DFT results

wurtzite-derived zinc silicon nitride, uniaxially strained by +1.5% along [100]
functional: optB88-vdW
volume: 10.6 A^3/atom

rhombohedral ordered In₀.₅Ga₀.₅Se (space group #160), uniaxially strained by +1.5% along [1-100]
functional: PET-OMAD-S+D3(BJ) (machine-learned potential)
volume: 25.1 A^3/atom

tetragonal ordered Zr₀.₅Hf₀.₅N (space group #123)
functional: DFT-LDA
volume: 11.3 A^3/atom

trigonal ordered Sn₀.₅Ge₀.₂₅Si₀.₂₅ (space group #156)
functional: LAK
volume: 29.4 A^3/atom

cubic cadmium(II) sulfide (space group #216)
functional: DFT-LDA
volume: 23.8 A^3/atom
experiment: volume = 24.81 Å³/atom (diffraction)

beta-cobalt, initial structure: Fmmm
functional: PET-OMat-S (machine-learned potential)
volume: 10.9 A^3/atom
experiment: volume = 11.13 Å³/atom (291 K, diffraction)

trigonal ordered PtS₁.₅Se₀.₅ (space group #156)
functional: vdW-DF-C09
volume: 19.2 A^3/atom

tetragonal MoCo (space group #123)
functional: DFT-LDA
volume: 12.2 A^3/atom

Al4PAs3 (space group R3m), +3% biaxial strain in the (0001) plane
functional: DFT-LDA
volume: 22.7 A^3/atom

tetragonal InSb (indium(III) antimonide) (space group #123), Cmmm starting structure
functional: DFT (PBEsol)
volume: 26.5 A^3/atom
experiment: InSb (F-43m): volume = 33.85 Å³/atom (diffraction)

orthorhombic HfZrNb₂O₈ (space group #25), (001) biaxial strain, ε = -0.5%
functional: DFT (PBEsol)
volume: 10.5 A^3/atom

tetragonal Ce₂BiAlO₆ (space group #123)
functional: DFT (PBEsol)
volume: 13.5 A^3/atom